formula  symmetry  case  theory  average volume per atom [A^3/atom]  observed
CeBN  Cmcm, No. 63  -  r²SCAN  13  -
Zn₂InAsN₄  I4̄2m, No. 121  -  r²SCAN  12  -
ScAs₃S₆  P2₁/m, No. 11  -  r2SCAN+rVV10  23  -
W2Al4Si  P2/m  -  r²SCAN  15  -
Fe2PdSe3  Cmme  -  r2SCAN+rVV10  21  -
Cs₂ErInBr₆  P2₁/c, No. 14  -  HSEsol  39  -
LaMn₂Au₄  I4/mmm, No. 139  -  r²SCAN  19  -
NiFe₃O₆  P2₁, No. 4  -  r2SCAN+U  10  -
BaLaGe₃  I4̄2d, No. 122  -  r²SCAN  29  -
CuIn₂Si₂N₅  Pbcn, No. 60  -  r²SCAN  12  -
CaSiAs2S6  Cm  -  r²SCAN  27  -
CuCr₃TeS₄  Pna2₁, No. 33  -  r²SCAN  18  -
Mn₄Os₂O₉  P3̄c1, No. 165  -  r2SCAN+U  11  -
AlB8  P-1  no spin  r²SCAN  8  -
Pt₄Si  P4/mmm, No. 123  -  r²SCAN  15  -
PtWSe₄  P4₂/mcm, No. 132  -  r2SCAN+rVV10  29  -
CoBe₂H₅  I4, No. 79  -  r²SCAN  6  -
MnHf2TaN5  Cmcm  -  r²SCAN  11  -
Fe₆CoRu₂Rh₂Ga  P2/m, No. 10  -  r²SCAN  13  -
SrCuZnF₇  Imma, No. 74  -  r²SCAN  14  -
VTe₂  Pa3̄, No. 205  -  r2SCAN+rVV10  26  VTe2 (C2/m): volume = 24.47 Å³/atom (diffraction)
In₂HfO₅  Cmcm, No. 63  -  r²SCAN  14  -
TiRu₂O₆  Pbcn, No. 60  -  r²SCAN  10  -
Mo₂O₅  C2/m, No. 12  -  r2SCAN+U  14  -